DFT results

Task: estimate the PBE0@PBE result for the orthorhombic ordered Ge0.5Si0.5O2(110) surface (C222_1) (15.2 Å film).
Answer: computed band gap Eg 6.6 eV

Task: estimate the DFT-HSE06 result for the rhombohedral Al2NP(11-20) surface (R3m) (6.9 Å film).
Answer: computed band gap Eg 2.2 eV

Task: estimate the DFT-PBE result for the (111) surface of RuAg2 (Fm-3m) (10.8 Å film).
Answer: computed band gap Eg 0.0 eV

Q: What does HSEsol give for a (100) film of Li2VO2F (about 9 Å thick (on the ordered crystal's own axes))?
A: The computed band gap Eg is 0.0 eV.

Task: estimate the HSEsol result for bulk Janus 3R-MoSSe.
Answer: computed band gap Eg 1.1 eV
In the lab, MoSSe (P3m1) shows an optical gap of 1.68 eV (film, 1 layer, photoluminescence).

Q: What does DFT-HSE06 give for ScInAl2O6 (R3)?
A: The computed band gap Eg is 5.0 eV.

Task: estimate the r2SCAN+D3(BJ) result for brucite-type H2ZnO2.
Answer: computed band gap Eg 3.2 eV

Q: What does DFT (LDA) give for monoclinic SrLaSi4 (P2/c)?
A: The computed band gap Eg is 0.0 eV.

Task: estimate the DFT (LDA) result for Sc6B2TlSn (Fm-3m).
Answer: computed band gap Eg 0.0 eV

Task: estimate the DFT-PBEsol result for the (001) surface of LaRhO3 (Pnma) (8.1 Å film).
Answer: computed band gap Eg 0.0 eV
In experiments on bulk LaRhO3 (perovskite, Pnma), the band gap is 1.6 eV (approximate value).

Q: What does WC give for the (111) surface of W (Im-3m) (10.9 Å film)?
A: The computed band gap Eg is 0.0 eV.
In the lab, bulk W (Im-3m) shows a band gap of 0 eV (a metal, no gap).

Q: What does PBE0@PBE give for monoclinic ordered Sn0.25Ge0.75Se0.875S0.125 (Cm)?
A: The computed band gap Eg is 1.6 eV.